{"formula": "NaIBr3", "sg": "P-1", "case": "(001) surface, 16.1 Å film", "xc": "WC", "ionization potential [eV]": 6.47}
{"formula": "rhombohedral ZrNb₃O₆", "sg": "R-3", "case": "Sc on the Zr site, 1 of 4 replaced", "xc": "MS0", "net spin moment of the cell [μB]": 0.999, "largest spin moment on one atom [μB]": 0.183}
{"formula": "ScZr₈", "case": "slab cut parallel to the (10-10) plane, thickness ≈ 7 Å, indexed as {11-20} in the underlying hexagonal cell, Hf substituted for the outermost Zr", "xc": "DFT-PBEsol", "density of states within about 0.2 eV of the Fermi level [states/eV per atom]": 1.802}
{"formula": "KLi₂Sb", "case": "slab cut parallel to the (010) plane, thickness: approx. 14 Å, indexing: ordered cell, substitution: Na for outermost Li", "xc": "HISS+SOC", "theoretical smallest direct gap [eV]": 1.009}
{"formula": "AgInP2Se6", "sg": "P-31c", "case": "sheet, 4 layers", "xc": "rVV10", "cleavage energy [J/m²]": 0.38}
{"formula": "B1 indium monoselenide", "case": "Na on the In site, 1 of 16 replaced", "xc": "DFT-r2SCAN", "density of states within about 0.4 eV of the Fermi level [states/eV per atom]": 0.394}
{"formula": "orthorhombic VCoNi₂Si₅", "sg": "Imm2", "xc": "HISS", "theoretical band gap [eV]": 0.00}
{"formula": "tetragonal Co₃NiAg₂Al₆", "sg": "I4mm", "xc": "DFT-r2SCAN", "energy of formation [eV per atom]": -0.40}
{"formula": "tetragonal LiAgGa₂Se₄", "sg": "I-4", "xc": "r²SCAN+D3(BJ)", "theoretical widest gap near the Fermi level [eV]": 1.861, "theoretical gap between filled and empty levels [eV]": 1.861, "expt.": "Li0.5Ag0.5GaSe2 (alloy, I-42d): band gap = 2.2 eV"}
{"formula": "trigonal BaCa₂P₂", "sg": "P-3m1", "case": "(10-11) surface, thickness t = 14.5 Å", "xc": "HISS", "theoretical band gap [eV]": 2.40}
{"formula": "Sc25Cd2N27", "sg": "R-3m", "case": "far pair", "xc": "r²SCAN+rVV10", "remark": "doubtful: it includes the strain energy of another functional's geometry", "interaction energy of the pair (negative for attraction) [eV]": 0.007}
{"formula": "monoclinic Sc₃AsS₂", "sg": "C2/m", "xc": "BEEF-vdW", "volume [Å³ per atom]": 18.9}
{"formula": "Ni₂Sn₃", "case": "slab cut parallel to the (0001) plane, ~12 Å thick, outermost Sn replaced by Al", "xc": "HSE12s", "theoretical band gap [eV]": 0.00}
{"formula": "Ir2Sn3", "sg": "C2/c", "case": "(010) surface, 6.0 Å film", "xc": "DFT (LDA)", "work function [eV]": 4.61}
{"formula": "tetragonal In₄AsSb₃", "sg": "I-42m", "case": "neutral missing In atom, cell size N_atoms = 32", "xc": "DFT-HSE06", "theoretical gap between filled and empty levels [eV]": 0.000}
{"formula": "InGaAl4P6", "sg": "P3m1", "case": "neutral In-on-P antisite (site 5 of 6), 36-atom cell, from the pure elements", "xc": "r²SCAN+D4", "remark": "doubtful: it includes the strain energy of another functional's geometry", "defect formation energy [eV]": 4.40}
{"formula": "trigonal Ni₂Zn₂Ge", "sg": "P-3m1", "case": "(10-10) surface, thickness t = 13.6 Å", "xc": "r²SCAN+rVV10", "work function [eV]": 4.48}
{"formula": "trigonal RaSb₂O₆", "sg": "P-31m", "xc": "HSEsol", "mean electron mass [electron masses]": 0.37}
{"formula": "orthorhombic La₂Sb", "sg": "Pnma", "case": "(001) surface, thickness t = 21.0 Å", "xc": "DFT-HSE06", "theoretical band gap [eV]": 0.00, "expt.": "bulk La2Sb (I4/mmm): band gap = 0 eV (a metal, no gap)"}
{"formula": "Ga₄Te₂SeS", "case": "neutral missing Ga atom (site 5 of 8) in a sheet, cell size N_atoms = 32", "xc": "DFT-PBEsol", "net spin moment of the cell [μB]": 1, "largest spin moment on one atom [μB]": 0.203}
{"formula": "Cd5Zn3SSe7", "sg": "R3m", "xc": "DFT-r2SCAN", "lattice constant a [Å]": 4.177, "lattice constant c [Å]": 82.73}
{"formula": "wolframite-type InVO4", "sg": "P2/c", "case": "C substituting for O (4-fold site), 1 in 32", "xc": "DFT-HSE06", "mean distance from the doped site to its 4 nearest neighbours [Å]": 1.930}
{"formula": "BaZnGe", "case": "(11-20) film, about 9 Å thick", "xc": "DFT-PBEsol", "work function [eV]": 3.00}
{"formula": "orthorhombic Ca₂SnS₄", "sg": "Ama2", "case": "neutral missing Sn atom, cell size N_atoms = 28", "xc": "optB88-vdW", "theoretical widest gap near the Fermi level [eV]": 1.281, "theoretical gap between filled and empty levels [eV]": 1.281, "expt.": "undoped Ca2SnS4 (orthorhombic): band gap = 2.32 eV"}
{"formula": "LaRu2Ga3", "sg": "P6/mmm", "case": "Ge substituting for Ga, 1 in 18", "xc": "SCAN+rVV10", "density of states within about 0.4 eV of the Fermi level [states/eV per atom]": 0.759}
{"formula": "tetragonal BaSr₃Pd", "sg": "I4mm", "case": "neutral missing Sr atom (9-fold site), cell size N_atoms = 25", "xc": "r²SCAN+SOC", "density of states within about 0.4 eV of the Fermi level [states/eV per atom]": 0.790}
{"formula": "orthorhombic HfFeB₄", "sg": "Cmmm", "xc": "SG4", "density of states within about 0.4 eV of the Fermi level [states/eV per atom]": 0.344}
{"formula": "rhombohedral Mg₂PtGaO₆", "sg": "R3", "xc": "DFT-r2SCAN", "lattice constant a [Å]": 5.105, "lattice constant c [Å]": 13.57}
{"formula": "tetragonal NiFe", "sg": "P4/nmm", "case": "(100) surface, thickness t = 4.9 Å", "xc": "vdW-DF-cx", "density of states within about 0.2 eV of the Fermi level [states/eV per atom]": 1.373, "spin polarisation near the Fermi level [%]": -69.53, "largest spin moment on one atom [μB]": 2.886}
{"formula": "tetragonal ZrW₄Mo₅", "sg": "P4/mmm", "case": "(101) surface, thickness t = 12.4 Å", "xc": "r²SCAN+SOC", "work function [eV]": 4.00}
{"formula": "orthorhombic LaNiAu₂", "sg": "Cmcm", "case": "(001) surface, thickness t = 11.2 Å", "xc": "DFT-HSE06", "work function [eV]": 4.28}
{"formula": "hexagonal Ca₂Mg₃Ag", "sg": "P6₃/mmc", "case": "(10-10) surface, thickness t = 15.8 Å", "xc": "r²SCAN+D4", "work function [eV]": 3.15}